Computed values

Formula & Symmetry & System & experimental value & Functional & Remark & Result \\
\hline
Cd2Be4S3Se3 & P3m1, #156 & - & - & HISS+SOC & - & computed smallest direct gap 3.609 eV; hole mass (harmonic mean over directions) 0.543 m_e \\
Ba5Sb2OSe & P4/mmm, #123 & - & - & DD-RSH-CAM & - & computed smallest direct gap 1.334 eV \\
bismuth oxyselenide & I4/mmm, #139 & (110) plane strained biaxially by -1.5% & - & HSE06 & - & computed smallest direct gap 2.180 eV; energy relative to the unstrained cell 5.161 meV/atom; mean in-plane stress, positive in tension -2.879 GPa \\
Sc2Ga3AlN6 & Cmmm & - & - & HSE06 & - & computed smallest direct gap 2.236 eV \\
Sr2BaPbTe4 & P2/m & - & - & PBEsol & - & computed smallest direct gap 1.794 eV \\
Ba2LaNbO6 & C2/m, #12 & +2% [100] uniaxial strain, lateral dimensions fixed & - & LC-ωPBE & - & computed smallest direct gap 10.08 eV; energy relative to the unstrained cell 4.277 meV/atom; uniaxial stress, positive in tension 4.174 GPa \\
ScAl2N3 & I-4m2, #119 & -2.25% [100] uniaxial strain, lateral dimensions fixed & - & RS-DDH & - & computed smallest direct gap 3.801 eV \\
WMoS4 & P-6m2, #187 & +4.5% equibiaxial strain in (0001), other strain components zero & unstrained Mo0.5W0.5S2 (alloy, 2H, P63/mmc): smallest direct gap = 1.94 eV (80 K, reflectance spectroscopy) & HSE06+D3(BJ) & - & computed smallest direct gap 1.394 eV \\
In2AlGa3Sb6 & P1, #1 & - & - & HSE06 & - & computed smallest direct gap 0.726 eV; hole mass (harmonic mean over directions) 0.092 m_e \\
Y2AsPSe8 & C2, #5 & - & - & HSE06+D3(BJ) & - & computed smallest direct gap 1.742 eV; hole mass (harmonic mean over directions) 1.145 m_e \\
Heusler alloy TiRu2Ge & - & under +5.4% shear between [110] and [001] & - & HSE06 & doubtful & computed smallest direct gap 0.634 eV \\
LiLu2NbO6 & R3, #146 & - & - & HSE12s & - & computed smallest direct gap 5.822 eV \\
MgCdTe2 & P-4m2, #115 & +3% equibiaxial strain in (001), other strain components zero & - & r2SCAN & - & computed smallest direct gap 1.746 eV \\
Ag4Cl3Br & I-42m, #121 & uniaxial [001] strain of -1.5% & - & HSE06 & - & computed smallest direct gap 2.623 eV \\
InGaSe2I2 & Cm, #8 & (010) plane strained biaxially by -0.75% & - & HISS & - & computed smallest direct gap 2.396 eV \\
LaInF6 & Fm-3m, #225 & - & - & HSE06 & - & computed smallest direct gap 8.345 eV \\
Ir4P4Te3S & R3, #146 & (0001) plane strained biaxially by -1.5% & - & HSE06 & - & computed smallest direct gap 2.199 eV; energy relative to the unstrained cell 8.129 meV/atom; mean in-plane stress, positive in tension -5.092 GPa \\
Zn2SeTe & P3m1 & at 0.5 GPa & ZnSe0.5Te0.5 (alloy, F-43m) at ambient pressure: band gap = 2.12 eV & LAK & - & computed smallest direct gap 1.288 eV \\
In4AlP5 & I-4m2, #119 & - & Al0.2In0.8P (P63mc): band gap = 1.8 eV (nanostructure, 300 K, broad cathodoluminescence peak assigned to the shell) & B3PW91 & - & computed smallest direct gap 2.115 eV \\
BaCaF2Br2 & P4mm, #99 & constrained to the BaSrF2Br2 lattice & - & LDA & - & computed smallest direct gap 4.164 eV \\
Ba4N2HBr & R-3m, #166 & (0001) plane strained biaxially by -0.75% & - & HSE06 & - & computed smallest direct gap 2.054 eV \\
ZnCd2STe2 & P3m1, #156 & - & - & HSE06 & - & computed smallest direct gap 0.803 eV \\
Ca2VAsO7 & Cm, #8 & +1% [100] uniaxial strain, lateral dimensions fixed & - & DD-r2SCANH & - & computed smallest direct gap 7.129 eV \\
CsScGeBr6 & P312, #149 & under +4.5% shear between [11-20] and [0001] & - & HISS+SOC & - & computed smallest direct gap 4.290 eV \\